Simulation summary

Task: estimate the PBE+U result for the vanadium thallium oxide V2TlO5 (No. 31).
Answer: cell parameter a 3.721 angstrom, lattice parameter b 6.256 angstrom and c-axis lattice parameter 11.34 angstrom

Q: What does DFT (PBEsol) give for TiCdPAs (No. 160) (biaxially strained by -2% in the (0001) plane)?
A: The cell parameter a is 4.113 angstrom, the c-axis lattice parameter is 19.52 angstrom, the ρ is 4.638 g/cm^3, the average distance from each atom to its closest neighbor is 2.381 angstrom, the minimum distance from As to its nearest neighbors is 2.498 angstrom and the longest As bond length in the first coordination shell is 2.689 angstrom.

Q: What does DFT (PBE) give for Mn4SeTe3 (P-6m2)?
A: The cell parameter a is 4.011 angstrom, the c-axis lattice parameter is 12.84 angstrom, the ρ is 6.327 g/cm^3 and the average distance from each atom to its closest neighbor is 2.802 angstrom.

Q: What does DFT (PBE) give for ordered Ni2Si0.25Ge0.75 (No. 187) (under 8 GPa)?
A: The cell parameter a is 3.954 angstrom, the c-axis lattice parameter is 9.980 angstrom, the ρ is 8.792 g/cm^3, the average distance from each atom to its closest neighbor is 2.346 angstrom, the minimum distance from Ni to its nearest neighbors is 2.283 angstrom and the longest Ni bond length in the first coordination shell is 2.638 angstrom.

Task: estimate the DFT (PBE) result for ZrHfCN (No. 160) (biaxially strained by +1% in the (0001) plane).
Answer: cell parameter a 3.302 angstrom, c-axis lattice parameter 15.95 angstrom, ρ 9.783 g/cm^3, average distance from each atom to its closest neighbor 2.312 angstrom, minimum distance from Hf to its nearest neighbors 2.301 angstrom and longest Hf bond length in the first coordination shell 2.316 angstrom

Task: estimate the r2SCAN meta-GGA result for the Ti-Ta-Mo compound TiTa3Mo4 (No. 35).
Answer: cell parameter a 3.207 angstrom, lattice parameter b 4.639 angstrom, c-axis lattice parameter 17.87 angstrom, ρ 12.17 g/cm^3, average distance from each atom to its closest neighbor 2.709 angstrom and minimum distance from Mo to its nearest neighbors 2.670 angstrom

Q: What does DFT-LDA give for the Hf-Ni-Ga compound HfNi12Ga3 (No. 123)?
A: The cell parameter a is 3.552 angstrom, the c-axis lattice parameter is 13.93 angstrom, the ρ is 10.32 g/cm^3, the average distance from each atom to its closest neighbor is 2.462 angstrom, the minimum distance from Ni to its nearest neighbors is 2.449 angstrom and the longest Ni bond length in the first coordination shell is 2.572 angstrom.

Task: estimate the r2SCAN meta-GGA result for BeGeCTe (No. 24) (-2.4% [100] uniaxial strain).
Answer: cell parameter a 4.837 angstrom, lattice parameter b 5.068 angstrom, c-axis lattice parameter 10.92 angstrom, ρ 5.490 g/cm^3, average distance from each atom to its closest neighbor 2.085 angstrom and minimum distance from Te to its nearest neighbors 2.544 angstrom

Q: What does DFT (PBEsol) give for γ′-NiFe3N (under 3 GPa)?
A: The cell parameter a is 3.680 angstrom, the ρ is 8.004 g/cm^3, the average distance from each atom to its closest neighbor is 1.992 angstrom, the minimum distance from N to its nearest neighbors is 1.840 angstrom, the longest N bond length in the first coordination shell is 1.840 angstrom and the change in cell volume is -2.866 %.
Experimentally, NiFe3N (cubic antiperovskite, Pm-3m) at ambient pressure has a = 3.79 Å.

Q: What does DFT (PBE) give for TaNb5N6 (Pmm2) (-1% uniaxial strain along [100])?
A: The cell parameter a is 2.924 angstrom, the lattice parameter b is 8.653 angstrom, the c-axis lattice parameter is 5.130 angstrom, the ρ is 9.332 g/cm^3, the average distance from each atom to its closest neighbor is 2.224 angstrom and the minimum distance from Ta to its nearest neighbors is 2.222 angstrom.

Q: What does r2SCAN meta-GGA give for Si5C3Ge2 (No. 119) (biaxially strained by -1.5% in the (001) plane)?
A: The cell parameter a is 3.310 angstrom, the c-axis lattice parameter is 24.98 angstrom, the ρ is 3.905 g/cm^3, the average distance from each atom to its closest neighbor is 2.014 angstrom, the minimum distance from Ge to its nearest neighbors is 2.292 angstrom and the longest Ge bond length in the first coordination shell is 2.297 angstrom.

Q: What does DFT (PBE) give for HgSiN2 (No. 33) (under 2.5 GPa)?
A: The cell parameter a is 5.442 angstrom, the lattice parameter b is 6.778 angstrom, the c-axis lattice parameter is 5.379 angstrom, the ρ is 8.592 g/cm^3 and the average distance from each atom to its closest neighbor is 1.889 angstrom.

Task: estimate the DFT (PBEsol) result for FeCo2MnNi4 (P-4m2).
Answer: cell parameter a 3.514 angstrom, c-axis lattice parameter 6.892 angstrom, ρ 9.041 g/cm^3 and average distance from each atom to its closest neighbor 2.451 angstrom

Q: What does PBE+U give for the calcium cobalt molybdenum oxide Ca2CoMoO6 (No. 87)?
A: The cell parameter a is 5.419 angstrom and the c-axis lattice parameter is 8.037 angstrom.

Q: What does DFT (PBEsol) give for ordered Si2.5Ge0.5C2 (No. 160) (under 2.5 GPa) (remark: doubtful: the cell's symmetry or starting geometry may have kept it from a lower structure)?
A: The cell parameter a is 3.026 angstrom, the c-axis lattice parameter is 45.87 angstrom, the ρ is 3.577 g/cm^3, the average distance from each atom to its closest neighbor is 1.925 angstrom, the minimum distance from C to its nearest neighbors is 1.859 angstrom and the longest C bond length in the first coordination shell is 1.887 angstrom.

Task: estimate the DFT (PBE) result for YAgO3 (P63cm) (at 16 GPa).
Answer: cell parameter a 6.259 angstrom, c-axis lattice parameter 11.26 angstrom, ρ 6.383 g/cm^3, average distance from each atom to its closest neighbor 2.046 angstrom, minimum distance from Y to its nearest neighbors 2.230 angstrom and longest Y bond length in the first coordination shell 2.362 angstrom

Q: What does r2SCAN meta-GGA give for the strontium tin oxide Sr3Sn2O7 (No. 63)?
A: The cell parameter a is 20.59 angstrom, the lattice parameter b is 5.808 angstrom, the c-axis lattice parameter is 5.731 angstrom, the ρ is 5.935 g/cm^3 and the average distance from each atom to its closest neighbor is 2.157 angstrom.
Experiment gives it a = 20.688, b = 5.736, c = 5.71 Å (diffraction, on the paper's own axes).

Q: What does DFT (PBEsol) give for ordered Hf0.75Zr0.25O2 (No. 38) (biaxially strained by +1.5% in the (010) plane)?
A: The cell parameter a is 3.615 angstrom, the lattice parameter b is 7.038 angstrom, the c-axis lattice parameter is 10.44 angstrom, the ρ is 9.438 g/cm^3, the average distance from each atom to its closest neighbor is 2.054 angstrom and the minimum distance from Hf to its nearest neighbors is 2.044 angstrom.

Q: What does DFT (PBE) give for ordered Ta0.25Nb0.75C (No. 65)?
A: The cell parameter a is 6.336 angstrom, the lattice parameter b is 8.966 angstrom, the c-axis lattice parameter is 3.170 angstrom, the ρ is 9.364 g/cm^3 and the average distance from each atom to its closest neighbor is 2.236 angstrom.

Task: estimate the DFT (PBE) result for Cu2Ca3O4Cl2 (No. 139) (biaxially strained by -1% in the (001) plane).
Answer: cell parameter a 3.840 angstrom, c-axis lattice parameter 22.43 angstrom, ρ 3.837 g/cm^3, average distance from each atom to its closest neighbor 2.249 angstrom, minimum distance from O to its nearest neighbors 1.922 angstrom and longest O bond length in the first coordination shell 1.922 angstrom
In experiments on unstrained Cu2Ca3O4Cl2 (I4/mmm), a = 3.863 Å (powder).

Task: estimate the DFT (PBEsol) result for Ga3NP2 (P3m1).
Answer: cell parameter a 3.638 angstrom, c-axis lattice parameter 8.947 angstrom, ρ 4.617 g/cm^3 and average distance from each atom to its closest neighbor 2.153 angstrom

Task: estimate the DFT (PBEsol) result for PbSi3CGe3 (Pmm2) (+1% biaxial strain in the (100) plane).
Answer: cell parameter a 3.583 angstrom, lattice parameter b 8.064 angstrom, c-axis lattice parameter 5.451 angstrom, ρ 5.497 g/cm^3, average distance from each atom to its closest neighbor 2.230 angstrom and minimum distance from C to its nearest neighbors 1.948 angstrom

Q: What does DFT (PBEsol) give for the Fe-Pt-Ni compound Fe2PtNi9 (No. 65)?
A: The cell parameter a is 5.004 angstrom, the lattice parameter b is 15.00 angstrom, the c-axis lattice parameter is 3.506 angstrom, the ρ is 10.54 g/cm^3, the average distance from each atom to its closest neighbor is 2.448 angstrom and the minimum distance from Pt to its nearest neighbors is 2.502 angstrom.

Task: estimate the DFT (PBEsol) result for the hafnium tungsten titanium silicide HfWTi2Si4 (No. 6) (biaxially strained by +3% in the (001) plane).
Answer: cell parameter a 5.143 angstrom, lattice parameter b 3.794 angstrom, c-axis lattice parameter 6.283 angstrom, ρ 7.726 g/cm^3, average distance from each atom to its closest neighbor 2.527 angstrom and minimum distance from Hf to its nearest neighbors 2.662 angstrom